Computed values

rSCAN gives rhombohedral TiZrO4 (R-3m) a formation energy of -3.4 eV/atom. In experiments on TiZrO4 (Pbcn), the formation enthalpy is -2024.1 kJ/mol (298 K).
PET-OMat-S (machine-learned potential) gives cubic LiRuIn2 (Fm-3m) a formation energy of -0.1 eV/atom.
PET-OMat-S+D3(BJ) (machine-learned potential) predicts that orthorhombic Na2ZnSe2 (Ibam) has a formation energy of -0.9 eV/atom.
r2SCAN gives tetragonal ScPS4 (I-4) a formation energy of -1.0 eV/atom.
PBE predicts that tetragonal Pb2SbVO6 (P4/mmm) (remark: doubtful: it includes the strain energy of another functional's geometry) has a formation energy of -1.4 eV/atom.
MACE-MPA-0 (machine-learned potential) gives Bi2Ga2Al2O9 (Pbam) a formation energy of -2.2 eV/atom.
SevenNet-0 (machine-learned potential) predicts that Ag2TaNbO6 (R3) has a formation energy of -1.9 eV/atom.
PBE gives monoclinic NbReSe2Te2 (P2/m) (remark: doubtful: it includes the strain energy of another functional's geometry) a formation energy of -0.3 eV/atom.
PBEsol gives cubic Ni3Fe (Fm-3m) a formation energy of 0.0 eV/atom.
LDA predicts that MgZn2O3 (P3m1) (P3m1 order with 17% unlike pairs) has a formation energy of -2.0 eV/atom.
PBEsol gives trigonal AgCo (P3m1) a formation energy of 0.3 eV/atom.
PBEsol gives orthorhombic HgInSnO4 (Pmc21) a formation energy of -1.2 eV/atom.
PBE predicts that orthorhombic TaGaB4 (Pmmm) has a formation energy of 0.0 eV/atom.
PET-OMat-S (machine-learned potential) gives monoclinic KFeTe2 (C2/c) a formation energy of -0.4 eV/atom.
PBEsol+D3(BJ) gives rhombohedral BeHg2Zn2Te5 (R3m) a formation energy of -0.2 eV/atom.
vdW-DF-C09 predicts that Ge5SnN8 (Pm) has a formation energy of -0.2 eV/atom.
LDA gives monoclinic YScIn2N4 (P2/m) (remark: doubtful: it includes the strain energy of another functional's geometry) a formation energy of -1.1 eV/atom.
PET-OMat-S (machine-learned potential) predicts that trigonal YTi2Si2 (P-3m1) has a formation energy of -0.4 eV/atom.
PBEsol gives monoclinic Ti7NbN8 (C2/m) a formation energy of -1.9 eV/atom.
SevenNet-l3i5 (machine-learned potential) gives trigonal ScAlBN3 (P3m1) a formation energy of -1.0 eV/atom.
r²SCAN+D3(BJ) gives orthorhombic MgHgCu (Imma) (remark: doubtful: it includes the strain energy of another functional's geometry) a formation energy of 0.0 eV/atom.
PET-MAD-S 1.6 (machine-learned potential) predicts that Sc2AgSiN4 (P-6m2) has a formation energy of -0.9 eV/atom.
PET-MAD-S 1.6+D3(BJ) (machine-learned potential) predicts that rhombohedral YSc2InN4 (R-3m) has a formation energy of -1.6 eV/atom.
PBEsol predicts that β-MoSi2 has a formation energy of -0.6 eV/atom. When MoSi2 (I4/mmm) is measured, the formation enthalpy is -132 kJ/mol, or -0.455 eV/atom (298 K, Knudsen effusion).
MACE-MPA-0 (machine-learned potential) predicts that Ta5MoC6 (Cmmm) has a formation energy of -0.5 eV/atom.
LAK gives trigonal NbReSSe3 (P3m1) (remark: doubtful: it includes the strain energy of another functional's geometry) a formation energy of -0.5 eV/atom.
PBEsol predicts that LaIr3B2 (P6/mmm) has a formation energy of -0.7 eV/atom.
AM05 gives tetragonal YNbO4 (P-4m2) a formation energy of -2.9 eV/atom.
SCAN gives tetragonal Ba2TiSnO6 (P4/mmm) (remark: doubtful: it includes the strain energy of another functional's geometry) a formation energy of -3.0 eV/atom.
PBE predicts that LaCoO2Te (Pmm2) has a formation energy of -1.6 eV/atom.
PBE predicts that Ho2Co6Zn9Ge2 (R-3m) has a formation energy of -0.2 eV/atom.
PBEsol gives orthorhombic LaPb2NbO6 (Pmm2) a formation energy of -2.3 eV/atom.